DFT results

Crystal  Space group  System  lab value  Method  Remark  Result
AuAlS2  P42/m  -  -  DFT-LDA  -  computed direct gap Eg,dir 3.343 eV
ZrPtS₂Se₂  Pm  -  -  BEEF-vdW  doubtful: the cell and its end members may not have kept one structure  enthalpy of mixing ΔH_mix from the P3m1 end members PtSSe and ZrSSe 61.67 meV/atom
TiRh₂Zn  P4/mmm  -  -  GGA-PBEsol  -  bulk modulus B 209 GPa
CoNiCu  P4mm  -  -  HSE  -  net spin moment 0.92 Bohr magnetons per atom
CaZnPb  P6₃mc  0.5 GPa  -  DFT-LDA  -  lowest optical phonon frequency at Γ (imaginary shown as negative) 71.78 cm⁻¹
MgLi₂SnTe₄  I4̄  -  -  HSE  -  lattice constant a 6.485 Å; c lattice constant 12.52 Å; mass density 4.210 g/cm3; average distance from each atom to its closest neighbor 2.759 Å; shortest Li–neighbor distance in the first coordination shell 2.743 Å; longest center-to-vertex distance in the Li coordination polyhedron 2.810 Å
Nb₅Mo  Cmmm  -  -  r2SCAN+rVV10  -  DOS near EF (about ±0.2 eV) 1.204 states/eV per atom
Ag₃NbSe₄  P4̄3m  -  -  r²SCAN  -  directionally averaged hole effective mass (harmonic mean) 0.658 m0
In₄LiI₅  R3̄m  -  -  GGA-PBEsol  -  formation energy per atom -0.69 eV/atom
NiAs-type VS  P6₃/mmc  -  volume = 14.21 Å³/atom (diffraction)  HSE  -  volume 12.9 Å3/atom
Pb₃HgS₄  P4/mmm  -  -  PET-OMat-S (machine-learned potential)  -  GH 24.01 GPa; Hill-averaged Young's modulus 62.71 GPa; C11 81.99 GPa; C12 47.16 GPa; C13 29.60 GPa; C33 107.4 GPa
SrPbSn₂O₆  R3  -  -  GGA-PBEsol  -  low-frequency dielectric constant 15.0
Ca₃SeC₃  P6̄m2  +2% biaxial strain in (0001), no Poisson relaxation  -  HSE  -  computed electronic band gap 1.99 eV
CuAgIn₂S₄  I4̄  -  -  DFT-LDA  -  volume 21.5 Å3/atom
Al₄NSb₃  I4̄2m  -  -  GGA-PBEsol  -  volume 22.7 Å3/atom
In₆Sb₃Te₂Se  C2/m  at the lattice parameters of Y₆Sb₃Te₂Se  -  TM  -  DOS near EF (about ±0.4 eV) 0.360 states/eV per atom
Mg₂ZnO₃  Cc  (001) in-plane biaxial strain of +2.4%  -  GGA-PBEsol  without LO-TO splitting  highest Γ-point phonon frequency 523 cm⁻¹
LaSrPdAg  Amm2  -  -  HSE03  -  computed electronic band gap 0.00 eV
Sn₂PtS₃Se₃  Cm  1 GPa  -  DFT-LDA  doubtful: it relaxed to a cell whose proportions differ from the given one's by over 8%  volume 21.1 Å3/atom
SeO₂  Fdd2  -  SeO2 (P42/mbc): volume = 14.58 Å³/atom (139 K, diffraction)  PET-OMAD-S (machine-learned potential)  -  volume 13.9 Å3/atom
FeAsS₄  C2/m  -  -  rVV10  not the ground state  volume 18.9 Å3/atom
NaLuTe₂  R3̄m  -  -  GGA-PBEsol  -  θD from the mean sound velocity 192.9 K
ordered CsLiSe₀.₅Te₀.₅  P4mm  -  -  GGA-PBEsol  -  computed direct gap Eg,dir 2.285 eV
TaRu3Ge2  P4/mmm  +1.6% uniaxial strain along [001]  -  r²SCAN  -  lowest optical phonon frequency at Γ (imaginary shown as negative) 77.88 cm⁻¹
NbNi3  Pmmn  +0.8% biaxial strain in the (010) plane  unstrained NbNi3 (Pmmn): volume = 12.32 Å³/atom (diffraction)  PET-OMat-S (machine-learned potential)  -  volume 12.5 Å3/atom
orthorhombic OsB₂  -  -  volume = 9.14 Å³/atom (diffraction)  revTPSS  -  volume 9.1 Å3/atom
MnFe₂Al₃  P4/mmm  8 GPa  -  WC  -  DOS near EF (about ±0.2 eV) 0.911 states/eV per atom; spin polarization ratio near the Fermi energy -70.68 %; max. atomic spin moment ms 2.013 μB
ZrPtIn  P63/mmc  -  -  r²SCAN  -  formation energy per atom -0.86 eV/atom
RbK₄AuSb₂  R3̄m  -  -  r2SCAN+D3(BJ)  -  computed direct gap Eg,dir 1.541 eV
ZnGeN₂  R3̄m  (101̄0) in-plane biaxial strain of +2%  unstrained ZnGeN2 (beta-NaFeO2-type orthorhombic, Pna21): band gap = 3.4 eV (powder, UV-vis diffuse reflectance)  mBJ  -  computed electronic band gap 2.00 eV
NiPt₂Cu  Pmmm  -  -  GGA-PBEsol  -  volume 13.1 Å3/atom
Sc2MoB6  P6/mmm  -  -  r²SCAN  -  bulk modulus B 234 GPa